RbI [P6$_3$/mmc, #194], at 1 GPa by PBE+D3 => bulk elastic modulus 13 GPa [experimental value: RbI (rock salt, Fm-3m) at ambient pressure: bulk modulus = 10.77 GPa (single crystal, 300 K, adiabatic, ultrasonic pulse)]
K2VNbO6 [P4/mmm] by SevenNet-0 (machine-learned potential) => bulk elastic modulus 172 GPa
PbLaFe$_2$O$_6$ [R32, #155] by PET-OMat-S (machine-learned potential) => bulk elastic modulus 137 GPa
rutile VO$_2$ [P4$_2$/mnm, #136] by PET-OMat-S (machine-learned potential) (remark: doubtful: it relaxed to a cell whose proportions differ from the given one's by over 8%) => bulk elastic modulus 224 GPa [experimental value: VO2 (monoclinic M1, P21/c): bulk modulus = 213 GPa (300 K, high-pressure powder XRD)]
In$_3$GaBr$_3$ [Pm$\bar{3}$m, #221] by PBE => bulk elastic modulus 23 GPa
rock-salt LiCl [Fm$\bar{3}$m, #225] by MACE-MPA-0 (machine-learned potential) => bulk elastic modulus 40 GPa [experimental value: bulk modulus = 29.8 GPa]
Th$_2$Sn [I4/mcm, #140] by PET-MAD-S 1.6 (machine-learned potential) => bulk elastic modulus 64 GPa
PbZnS2 [R-3m] by PBEsol => bulk elastic modulus 76 GPa
Se [Pm$\bar{3}$m, #221] by PBE+D3 => bulk elastic modulus 78 GPa [experimental value: Se (P3221): bulk modulus = 14.9 GPa (single crystal, high-pressure single-crystal X-ray diffraction)]
CdPbSi2O7 [C2] by SevenNet-0 (machine-learned potential) => bulk elastic modulus 118 GPa
InScZnO$_4$ [R3m, #160] by LDA => bulk elastic modulus 169 GPa
hexagonal-diamond Ge [P6$_3$/mmc, #194] by GFN1-xTB (tight binding) => bulk elastic modulus 70 GPa [experimental value: Ge (phase not stated): bulk modulus = 76.8 GPa (single crystal, 73 K, from single-crystal stiffnesses)]
ScN [Fm$\bar{3}$m, #225], on the lattice of InN by LDA => bulk elastic modulus 130 GPa [experimental value: ScN (Fm-3m): bulk modulus = 221 GPa (powder, synchrotron XRD in a diamond anvil cell to 53.9 GPa)]
RbNaTiF$_6$ [F$\bar{4}$3m, #216] by PET-MAD-S 1.6 (machine-learned potential) => bulk elastic modulus 35 GPa
Cu3Au-type Ni$_3$Mn by PBE => bulk elastic modulus 175 GPa
TiZrCrN$_3$ [P3m1, #156] by MACE-MPA-0 (machine-learned potential) => bulk elastic modulus 242 GPa
MgHfB$_4$ [Pmmm, #47] by SevenNet-0 (machine-learned potential) => bulk elastic modulus 184 GPa
WCr$_2$N$_3$ [P$\bar{6}$m2, #187] by PET-OMat-S (machine-learned potential) => bulk elastic modulus 224 GPa
MgF$_2$ [P6$_3$/mmc, #194] by PBEsol => bulk elastic modulus 76 GPa [experimental value: MgF2 (rutile, P42/mnm): bulk modulus = 97.1 GPa (single crystal, 298 K, isothermal, K' fixed at 5.1, X-ray diffraction compression)]
L12 MnZn3 [Pm-3m] by PET-OMat-S (machine-learned potential) (remark: not the ground state) => bulk elastic modulus 168 GPa
CSiO$_4$ [F$\bar{4}$3m, #216] by SevenNet-0+D3(BJ) (machine-learned potential) => bulk elastic modulus 198 GPa
Hf$_2$SnSiO$_8$ [I$\bar{4}$m2, #119] by PBEsol => bulk elastic modulus 212 GPa
AlNbC$_2$ [P6$_3$mc, #186] by PBEsol => bulk elastic modulus 158 GPa
alpha-PbO [P4/nmm] by PBE+D3(BJ) => bulk elastic modulus 30 GPa [experimental value: bulk modulus = 23.1 GPa (powder, high-pressure X-ray diffraction)]